Calculated properties

* La3CoO6 (Cmc21): DFT (r2SCAN) net magnetic moment μ 0.40 Bohr magnetons per atom
* In2TeSe, sheet: DFT (PBEsol) (remark: doubtful) ionization energy 5.62 eV
* cubic potassium tantalate, started as R3c: r2SCAN+rVV10 (remark: doubtful: it includes the strain energy of another functional's geometry) ΔHf -3.01 eV atom⁻¹; vs lab value: formation enthalpy = -1408 kJ/mol, or -2.919 eV/atom (perovskite, powder, calorimetry)
* rhombohedral WMoS₄ (No. 160): GFN1-xTB (tight binding) (remark: doubtful: it relaxed to a cell whose proportions differ from the given one's by over 8%) cell volume per atom 17.2 Å^3/atom